Simulation summary

formula & space group & system & theory & remark & cell volume per atom [Å3/atom] & experiment \\
\hline
CdGaAlSSe3 & P1 & - & r2SCAN & - & 25.3 & - \\
IrWO4 & I41md & - & SOGGA & doubtful & 11.0 & - \\
MgAuZn$_{2}$ & P4/mmm & - & SevenNet-0 (machine-learned potential) & - & 16.4 & - \\
ordered ZnS$_{0.5}$Te$_{0.5}$ & I$\bar{4}$2d & - & PBEsol & - & 23.2 & - \\
ordered GaP$_{0.5}$Sb$_{0.5}$ & Pmc2$_{1}$ & - & r2SCAN & - & 24.2 & - \\
AgPS & Pnma & under an applied pressure of 4.5 GPa & SevenNet-0 (machine-learned potential) & - & 19.5 & - \\
BaAl2SiSe6 & P1 & +1.2% biaxial strain in the (010) plane & MACE-MPA-0 (machine-learned potential) & - & 28.0 & - \\
half-Heusler LiCdSb & - & - & vdW-DF3-opt2 & - & 24.7 & - \\
AlSiCN & P3m1 & - & r2SCAN & - & 10.4 & - \\
SrMgAl$_{4}$ & P6/mmm & - & SCAN & - & 22.2 & - \\
Cs4Zn2SnSi & Amm2 & - & HISS & - & 41.5 & - \\
ordered Cu$_{2}$Si$_{0.5}$Ge$_{0.5}$S$_{3}$ & Cm & - & PBEsol & - & 17.5 & - \\
InAlO$_{3}$ & P6$_{3}$/mmc & - & WC & - & 11.1 & - \\
Sb$_{2}$ScAlO$_{6}$ & R3m & - & PET-MAD-S 1.6 (machine-learned potential) & - & 13.0 & - \\
Ba$_{3}$Zn$_{2}$As$_{4}$ & C2/m & - & r2SCAN+SOC & - & 28.1 & volume 28.08 Å³/atom (296 K, diffraction) \\
Si3GeSn2 & I-4m2 & +3% biaxial strain in the (001) plane & PBEsol & - & 25.8 & - \\
InGa$_{5}$P$_{6}$ & R3 & - & HSE06 & - & 21.2 & - \\
Mg4S3Te & Cm & - & vdW-DF-cx & - & 25.8 & - \\
MgCd$_{2}$STe$_{2}$ & C2 & - & r2SCAN & - & 27.8 & - \\
ordered InP$_{0.25}$As$_{0.5}$Sb$_{0.25}$ & P$\bar{4}$m2 & - & PET-OMat-S (machine-learned potential) & - & 30.4 & - \\
ordered Sc$_{2}$Hf$_{0.5}$Ti$_{0.5}$Ir$_{3}$ & C2/m & +0.5% isotropic strain within the (100) plane & r2SCAN & - & 16.6 & - \\
Mo$_{2}$Pd$_{5}$Ir & Amm2 & - & PBEsol & - & 14.5 & - \\
ordered PtGeTe$_{0.5}$S$_{0.5}$ & P2$_{1}$ & - & PBE0-1/3+SOC & - & 18.6 & - \\
Ti4NiPt3Ge4 & P-43m & - & LDA & - & 16.2 & - \\
ZrIn$_{2}$Al & I4/mmm & - & r2SCAN & - & 20.6 & - \\
ordered CdSe$_{0.6}$Te$_{0.4}$ & Imm2 & - & SevenNet-0+D3(BJ) (machine-learned potential) & - & 31.0 & - \\
CdSnSiO$_{5}$ & C2/c & ε_[001] = -2.4%, uniaxial & MACE-MPA-0+D3(BJ) (machine-learned potential) & - & 12.1 & - \\
ScAl$_{2}$CNO & R$\bar{3}$m & ε_[11$\bar{2}$0] = +3%, uniaxial & HSE06 & - & 11.2 & - \\
V$_{6}$PtNi & Pm$\bar{3}$ & - & HSE12 & - & 12.9 & - \\
BaVN3 & Cmcm & at 8 GPa & N12 & - & 14.2 & - \\
CsAgBr$_{2}$ & P4/nmm & - & r2SCAN & - & 36.1 & CsAgBr2 (Cmcm): volume 33.86 Å³/atom (diffraction) \\
MoSiSb & P4/nmm & - & r2SCAN & - & 17.5 & - \\